Pb2FeNbO6 (P4/mmm), +1.6% uniaxial strain along [001], other dimensions held by DFT-PBEsol => calculated energy band gap 0.00 eV [experiment: unstrained PbFe0.5Nb0.5O3 (perovskite, Cm): band gap = 2.67 eV (ceramic)]
Li2Mg3As2S (P4/mmm) by DFT-PBE => calculated energy band gap 0.00 eV
tetragonal MnCdTe2 (I-42d, tetragonal) by DFT (r2SCAN) (remark: not the ground state) => calculated energy band gap 1.01 eV [experiment: MnCdTe2 (alloy, F-43m): band gap = 2.2 eV (293 K, optical absorption edge)]
cubic carbon (Fd-3m, cubic) by PBE0 => calculated energy band gap 6.08 eV [experiment: band gap = 5.3 eV (diamond, 300 K)]
rhombohedral GaScN2 (R-3m, rhombohedral), +3% [11-20] uniaxial strain by SCAN => calculated energy band gap 1.89 eV
hexagonal VScTe4 (P-6m2, hexagonal) by DFT (r2SCAN) => calculated energy band gap 0.00 eV
trigonal CdMgSe2 (P3m1, trigonal) by DFT (LDA) => calculated energy band gap 1.02 eV
ThO2 (P42/mnm) by DFT (LDA) => calculated energy band gap 4.04 eV [experiment: ThO2 (Fm-3m): band gap = 5.75 eV]
trigonal elemental sulfur (P3121, trigonal) by DFT-PBEsol => calculated energy band gap 2.44 eV [experiment: S (Fddd): band gap = 2.5 eV]
Sn4S5Se3, ultrathin sheet, +1.2% equibiaxial in-plane strain by HSE06@PBE => calculated energy band gap 1.73 eV
tetragonal HfZrBa2O6 (P4/mmm, tetragonal), Pmmm prior to relaxation by DFT-PBE => calculated energy band gap 3.24 eV
titanium(III) nitride, +2% (001) biaxial strain by DFT-PBEsol => calculated energy band gap 0.00 eV [experiment: unstrained TiN (rock-salt (B1), Fm-3m): band gap = 0 eV (a metal, no gap)]
hexagonal NbCrSe4 (P-6m2, hexagonal) by DFT-PBEsol (remark: doubtful) => calculated energy band gap 0.00 eV
monoclinic Ge4SSe2Te (Pm, monoclinic) by hybrid DFT (HSE06) => calculated energy band gap 1.17 eV
monoclinic Ag5Zn3 (Pm, monoclinic) by DFT-PBEsol => calculated energy band gap 0.00 eV
monoclinic AuTeI (P21/c, monoclinic) by PBE0@PBE => calculated energy band gap 1.88 eV [experiment: optical gap = 0.9 eV (approximate value, spectral reflectance)]